[r²SCAN] Pd5AgP [P4/mmm]: electrical resistivity at 300 K = 9.7 micro-ohm cm
[r²SCAN] ThRhPd2 [#123]: electrical resistivity at 300 K = 11.5 micro-ohm cm
[PBEsol] CuSe2 (copper diselenide) [#166]: electrical resistivity at 300 K = 24.3 micro-ohm cm
[r²SCAN] K2AcNb3O9 [#123]: electrical resistivity at 300 K = 34.7 micro-ohm cm
[r²SCAN] IrTe2 [P-3m1]: electrical resistivity at 300 K = 45.5 micro-ohm cm; vs measured: IrTe2 (C2/m): resistivity 120 μΩ cm (polycrystal, 300 K, PPMS resistivity)
[r²SCAN] YCuSi [#187]: electrical resistivity at 300 K = 24.5 micro-ohm cm
[PBEsol] LiLaSn2 [Cmcm]: electrical resistivity at 300 K = 45.1 micro-ohm cm
[PBEsol] LaIr2Si2N [I4/mmm]: electrical resistivity at 300 K = 32.4 micro-ohm cm
[PBEsol] Mg4HgIn [#38]: electrical resistivity at 300 K = 7.9 micro-ohm cm
[PBEsol] Co2P (dicobalt phosphide) [#225]: electrical resistivity at 300 K = 4.8 micro-ohm cm
[PBEsol] LaNi4Ga [P-6m2]: electrical resistivity at 300 K = 26.2 micro-ohm cm
[PBEsol] LiNiAlSi [F-43m]: electrical resistivity at 300 K = 14.8 micro-ohm cm
[PBEsol] Nb2MoAu2 [#139]: electrical resistivity at 300 K = 30.8 micro-ohm cm
[r²SCAN] LiPtTe [F-43m]: electrical resistivity at 300 K = 22.0 micro-ohm cm
[r²SCAN] LuCdIn2 [#123]: electrical resistivity at 300 K = 9.7 micro-ohm cm
[r²SCAN] LiMgBe3Al [#160]: electrical resistivity at 300 K = 7.5 micro-ohm cm